Computed values

| formula | symmetry | functional | remark | calculated band gap [eV] | lab value |
|---|---|---|---|---|---|
| Cu2ZnSnTe2Se2 | C2, monoclinic | HSE06 | - | 0.60 | - |
| NdZnGa3 | I-4m2 | r²SCAN | 4f levels left out | 0.00 | - |
| ordered In0.75Al0.25P | I-42m, tetragonal | r²SCAN | - | 1.66 | In0.75Al0.25P (alloy, P63mc): band gap = 2.05 eV (nanostructure, 300 K, cathodoluminescence) |
| K2CuSb | Cmcm, orthorhombic | HSE06 | - | 1.76 | - |
| Zn3Al2Se6 | C2, monoclinic | HSE06 | - | 2.86 | - |
| NbS3-I | P-1 | DD-RSH-CAM with spin-orbit coupling | - | 1.10 | band gap = 1.0 eV (photoconduction edge) |
| ZnAlAsSe | R3m | HSE06 | - | 2.42 | - |
| ordered CuIn0.5Al0.5Se1.5S0.5 | P1, triclinic | HSE06 | - | 1.60 | - |